crystal, symmetry, case, method, remark, result, measured
GeSi₃O₈, No. 65, -, DFT-r2SCAN, -, electron effective mass m* 0.44 m0, -
In₃PAs₂, No. 156, -, DFT (LDA), -, density 5.465 g cm⁻³; nearest-neighbor distance averaged over all atoms 2.573 Å; length of lattice vector a 4.221 Å; unit-cell edge length c 20.69 Å; avg. NN distance at the In site (4 neighbors) 2.586 Å, -
SnSrTi₂O₆, No. 123, -, MACE-MPA-0 (machine-learned potential), -, lowest zone-centre optic mode frequency (negative when imaginary) -173.4 cm-1, -
Ge2InSbTe5, P3m1, -1.6% uniaxial strain along [1-100], rev-vdW-DF2, -, "average DOS within approximately ±0.2 eV of the Fermi level 0.327 states/eV per atom; strain energy 1.137 meV/atom; σ (uniaxial, tension positive) -0.696 GPa", -
CuInC₂O₆, No. 148, P = 4.5 GPa, DFT-HSE06, -, computed lowest direct bandgap 2.140 eV, -
Zn4SSe3, Pmm2, at 2 GPa, rev-vdW-DF2, -, computed band gap 0.00 eV, -
delafossite silver aluminium oxide, No. 166, -3.6% axial strain in the [0001] direction, DFT-PBEsol, without LO-TO splitting, highest-frequency Γ mode without LO–TO splitting 750 cm-1, "unstrained AgAlO2 (3-layer polytype, R-3m): highest zone-centre phonon 711 cm⁻¹ (powder, Raman)"
PbV₂SnO₆, No. 225, -, DFT-PBEsol, -, volume 11.3 Å³/atom, -
Föppl-structure dilithium peroxide, -, +1% axial strain in the [112̄0] direction, DFT (LDA), -, ⟨ε∞⟩ 3.202; orientationally averaged refractive index in the long-wavelength limit 1.789, -
AgLi₃H₈N₄, No. 82, -, HSE06@PBE, -, computed band gap 3.22 eV, -
Hf₃Si₃N₈, No. 146, -, DFT-PBEsol, -, harmonic mean of the directional hole effective masses 1.490 m0, -
PbF2, Fm-3m, -, GW (G0W0@LDA), -, computed band gap 6.71 eV, "band gap 5.84 eV (298 K, reflectance)"
SiPbN₂F₂, No. 65, -, DFT-PBEsol, doubtful, average DOS within approximately ±0.2 eV of the Fermi level 0.167 states/eV per atom, -
Li₂Cu₂SeTe, No. 99, -, DFT-PBEsol, without LO-TO splitting, highest-frequency Γ mode without LO–TO splitting 315 cm-1, -
ZrN, P63/mmc, "-1.5% biaxial strain in the (11-20) plane, other dimensions held", DFT (LDA), -, "average DOS within approximately ±0.2 eV of the Fermi level 0.242 states/eV per atom; strain energy 11.38 meV/atom; average in-plane normal stress (+ tensile, − compressive) -10.94 GPa", -
YGaN₂, No. 166, -, GW (G0W0@PBE), -, computed band gap 2.31 eV, -
Ni4GeSi3, R3, +3% biaxial strain in the (10-10) plane, DFT-PBE, -, "average DOS within approximately ±0.2 eV of the Fermi level 0.400 states/eV per atom; strain energy 14.03 meV/atom; average in-plane normal stress (+ tensile, − compressive) 6.048 GPa", -
6H-zinc monosulfide, No. 186, -, PBEsol+D3, without LO-TO splitting, highest-frequency Γ mode without LO–TO splitting 364 cm-1, ZnS (F-43m): highest zone-centre phonon 277 cm⁻¹ (Raman scattering at room temperature)
rock-salt lithium chloride, -, biaxially strained by -1% in the (001) plane, PBE+D4, without LO-TO splitting, highest-frequency Γ mode without LO–TO splitting 219 cm-1, "LiCl (Fm-3m): highest zone-centre phonon 201 cm⁻¹ (film, far-infrared transmission)"
GaKO2, P63/mmc, -, DFT-PBEsol, -, volume 13.8 Å³/atom, GaKO2 (Pbca): volume 15.07 Å³/atom (diffraction)
Mg3S2Se, P-3m1, -2% biaxial strain in the (11-20) plane, DFT (LDA), -, length of lattice vector a 3.648 Å; unit-cell edge length c 8.864 Å; density 3.455 g cm⁻³; nearest-neighbor distance averaged over all atoms 2.546 Å; minimum first-shell distance around Se 2.611 Å; maximum distance from Se to its first-shell neighbors 2.645 Å, -
MnFeNi₆, No. 123, +1.2% axial strain in the [001] direction, DFT-PBE, -, volume 11.3 Å³/atom, -
Sc2B3N5, C2, -, DFT-PBEsol, -, avg. NN distance at the Sc site (4 neighbors) 2.224 Å, -
Ba2TmCoTe5, Cmc21, -, DFT-PBE, -, volume 35.5 Å³/atom, -
SrPbZr₂O₆, No. 25, at the lattice parameters of CaPbZr₂O₆, DFT-PBE, -, nearest-neighbor distance averaged over all atoms 2.138 Å; avg. NN distance at the Sr site (4 neighbors) 2.657 Å, -
cubic double perovskite strontium zinc tungstate, -, -, PET-OMat-S (machine-learned potential), -, volume 13.1 Å³/atom, volume 12.59 Å³/atom (diffraction)
Ga₄NP₃, No. 115, -, revPBE+D3(BJ), -, electron effective mass m* 0.10 m0, -
HgZnSn₂O₆, No. 146, biaxially strained by -1.2% in the (0001) plane, DFT-PBEsol, -, computed band gap 0.61 eV, -
Hf₃ZrO₈, No. 25, biaxially strained by +0.75% in the (100) plane, DFT-PBEsol, -, "strain energy 0.989 meV/atom; average in-plane normal stress (+ tensile, − compressive) 2.243 GPa", -
GdCu₃In₃, No. 59, -, PBE+U, -, highest spin magnetic moment among all atomic sites 6.940 μ_B, -
Bi₂S₃ (bismuth sulphide), -, freestanding sheet, DFT-PBEsol, doubtful: two programs disagree under PBEsol, harmonic mean of the directional hole effective masses 0.600 m0, -
Fe₂SnPb, No. 187, -, MACE-MPA-0 (machine-learned potential), -, lowest zone-centre optic mode frequency (negative when imaginary) 48.65 cm-1, -